Calculated properties

PET-OMat-S (machine-learned potential) run on CrHg₆ (space group Fm3̄m) finished: volume = 25.4 Å³ per atom
EAM (force field) run on W₃Ta₃Co₇ (space group R3m) finished: volume = 13.8 Å³ per atom
LDA run on ZrMoN₂ (space group P3̄m1) finished: volume = 10.7 Å³ per atom
PET-OMat-S (machine-learned potential) run on face-centered cubic tungsten finished: volume = 16.5 Å³ per atom; vs measured: W (Im-3m): volume 15.85 Å³/atom (diffraction)